- matlockite-type BaFI, ε_[110] = -1.5%, uniaxial: GGA-PBE (remark: without LO-TO splitting) highest optical phonon frequency at Γ 245 cm-1
- monoclinic GeZrO₄ (space group #7): MACE-MPA-0 (machine-learned potential) (remark: without LO-TO splitting) highest optical phonon frequency at Γ 722 cm-1 [experiment: GeZrO4 (I41/a): highest zone-centre phonon = 802 cm⁻¹ (powder, Raman spectroscopy)]
- K2NaAlF6 (space group Fm-3m), +1.5% biaxial strain in the (111) plane: GGA-PBE (remark: without LO-TO splitting) highest optical phonon frequency at Γ 542 cm-1 [experiment: unstrained K2NaAlF6 (Fm-3m): highest zone-centre phonon = 590 cm⁻¹ (infrared band)]
- tetragonal Al₂Cu (space group #139), external pressure of 12 GPa: EAM (force field) (remark: without LO-TO splitting) highest optical phonon frequency at Γ 373 cm-1